DFT results

compound	space group	system	functional	remark	result	measured
CoCu<sub>3</sub>	Cmcm, orthorhombic	spin-parallel state	GGA-PBEsol	-	density of states within about 0.4 eV of the Fermi level 0.762 states/eV per atom; spin polarisation near the Fermi level -53.74 %; largest spin moment on one atom 1.464 μB	-
CaPt<sub>2</sub>ZnSi	P4/nmm, tetragonal	-	r²SCAN+D3(BJ)	-	energy of formation -0.95 eV per atom	-
Y<sub>2</sub>Fe<sub>17</sub>	R-3m, rhombohedral	-	GGA-PBEsol	-	energy of formation 0.00 eV per atom	-
CoPdAu<sub>2</sub>Sn<sub>4</sub>	C2/m, monoclinic	biaxially strained by -0.8% in the (100) plane	SevenNet-l3i5 (machine-learned potential)	-	volume 20.9 Å³ per atom	-
Hf<sub>4</sub>Au<sub>4</sub>BiSb<sub>3</sub>	Fmm2, orthorhombic	-	DFT-LDA	-	calculated band gap 0.00 eV	-
Pd<sub>3</sub>Au<sub>2</sub>Ga<sub>2</sub>	C2/m, monoclinic	uniaxial strain ∥ [001]: -2%	vdW-DF2	doubtful: the cells may differ in a second way, such as a distortion that only some of them made, so their differences needn't come from the stated change	density of states within about 0.2 eV of the Fermi level 0.345 states/eV per atom	-
Ti<sub>4</sub>C<sub>3</sub>Sb	R-3m, rhombohedral	-	PET-OMAD-S (machine-learned potential)	-	lowest optical phonon at the zone centre (negative if imaginary) 92.13 cm⁻¹	-
Zr<sub>3</sub>Ru<sub>2</sub>Pt	P4/mmm, tetragonal	-	HSE	-	calculated band gap 0.00 eV	-
Cs<sub>2</sub>AgRhCl<sub>6</sub>	Fm-3m, cubic	at the lattice parameters of Rb<sub>2</sub>AgRhCl<sub>6</sub>	GGA-PBEsol	-	mean electron mass 0.41 electron masses	-
C<sub>4</sub>S<sub>6</sub>	P2<sub>1</sub>/c, monoclinic	biaxially strained by -2% in the (010) plane	r²SCAN+D3(BJ)	-	volume 18.9 Å³ per atom	unstrained C4S6 (P21/c): volume = 19.03 Å³/atom (293 K, diffraction)
WTa<sub>2</sub>S<sub>4</sub>Se<sub>2</sub>	P-6m2, hexagonal	-	r²SCAN-L	-	calculated band gap 0.00 eV	-
Fe<sub>3</sub>Cd	Pm-3n, cubic	-	PBEsol+DMFT	-	largest lasting moment of a d shell in the paramagnet 2.248 μB; largest instantaneous moment of a d shell 2.570 μB	-
Sc2NiAg	P4/mmm	-	SevenNet-0 (machine-learned potential)	-	elastic constant C44 20.98 GPa; Poisson's ratio (Hill average) 0.385; longitudinal speed of sound in a polycrystal 4.364 km/s; transverse speed of sound in a polycrystal 1.885 km/s; elastic Debye temperature 241.0 K	-
ordered CsLaTe<sub>0.5</sub>Se<sub>1.5</sub>	P3m1, trigonal	-	SevenNet-l3i5 (machine-learned potential)	without LO-TO splitting	top optical phonon 151 cm⁻¹	-
CdZn2Se2Te	P3m1	on the lattice of MgZn2Se2Te	DFT-LDA	-	calculated band gap 0.00 eV	-
D022 VAl3	I4/mmm	-	PBEsol+DMFT	-	largest lasting moment of a d shell in the paramagnet 0.151 μB; largest instantaneous moment of a d shell 1.843 μB; mass enhancement of the quasiparticles 1.253	-